| Formula | Space group | System | Method | Remark | Result | measured |
|---|---|---|---|---|---|---|
| cobalt nickel germanide (CoNiGe) | - | (10-10)-oriented film, around 11 Å in thickness, indices relative to the ordered structure's axes, outermost Co exchanged for Ir | DFT-PBEsol | - | electronic density of states near the Fermi level (within about 0.2 eV) 1.037 states/eV per atom; spin polarization near E_F -13.61 %; largest on-site spin moment 0.607 μ_B | - |
| Rb2InBiBr6 | R3 | Ba substituting for Rb (site 1 of 2), 1 in 6 | DFT (LDA) | doubtful: it includes the strain energy of another functional's geometry | substitution energy -0.41 eV | - |
| HfSiO4 | I41/amd | Cd-on-Hf substitution, substituted fraction x = 1/6 | DFT-PBEsol | - | substitution energy 12.15 eV | - |
| tin germanide (SnGe2) | I41/amd | (101) face, d_slab = 8.2 Å, hydrogen termination | DFT-PBEsol | - | surface formation energy with respect to the bulk and H2 molecules 0.367 J/m^2 | - |
| cesium nickel sulfide (Cs2Ni3S4) | P63/mmc | Bi-on-Ni substitution, substituted fraction x = 1/12 | DD-r2SCANH | doubtful: the run may have ended in a false, metastable or unconverged electronic or spin state | calculated largest gap near E_F 0.823 eV; cell spin magnetic moment 0.000 μ_B; largest on-site spin moment 0.000 μ_B | - |
| cadmium mercury zinc selenide (Cd2HgZnSe4) | Amm2 | Sb-on-Cd substitution, substituted fraction x = 1/8 | rev-vdW-DF2 | doubtful: it includes the strain energy of another functional's geometry | substitution energy 2.02 eV | - |
| Pd5Ni intermetallic | P4/mmm | (101) face, thickness t = 5.3 Å | HISS | doubtful: it includes the strain energy of another functional's geometry | γ_surf 1.48 J/m^2 | - |
| francium cesium copper bromide (FrCs3CuBr3) | Amm2 | - | DFT-PBEsol | - | relative permittivity ε_r (electronic contribution, averaged over directions) 3.126; mean long-wavelength refractive index 1.768 | - |
| hafnium titanium nitride (HfTi5N6) | P4/mmm | neutral Ti on the Hf site, 48-atom supercell, elemental reference states | DFT (r2SCAN) | doubtful | E_f -0.28 eV | - |
| Na5H4F | R-3m | neutral Na self-interstitial, 30-atom host supercell | PBEsol+D3(BJ) | doubtful | calculated largest gap near E_F 3.013 eV | - |
| CoNi8 intermetallic | I4/mmm | Pd-on-Ni substitution (next to 1 Co and 11 Ni), substituted fraction x = 1/24 | DFT-PBEsol | - | electronic density of states near the Fermi level (within about 0.4 eV) 1.366 states/eV per atom; spin polarization near E_F -67.88 %; cell spin magnetic moment 19.8 μ_B; largest on-site spin moment 1.814 μ_B | - |
| aluminum niobium oxide (AlNbO4) | P2/c | neutral Nb on the Al site, 48-atom host supercell | DFT-PBEsol | - | cell spin magnetic moment 2 μ_B; largest on-site spin moment 0.474 μ_B | - |
| CaLaRh4In2 | P-6m2 | (11-20) surface, 11.3 Å film | hybrid DFT (HSE06) | doubtful: it includes the strain energy of another functional's geometry | γ_surf 1.13 J/m^2 | - |
| Zr7C3N4 | Cm | neutral missing Zr atom (site 1 of 7), 42-atom host supercell | r2SCAN+D3(BJ) | - | electronic density of states near the Fermi level (within about 0.4 eV) 0.235 states/eV per atom | - |
| Zn2Al7 intermetallic | P-31m | (10-10) face, thickness t = 12.7 Å | hybrid DFT (HSE06) | - | electronic density of states near the Fermi level (within about 0.2 eV) 0.358 states/eV per atom | - |
| β-As2Te3 | R-3m | - | r2SCAN+D3(BJ) | - | unit-cell edge length a 4.046 Å; cell parameter along the c axis 29.76 Å | a = 4.047, c = 29.492 Å (300 K, powder diffraction) |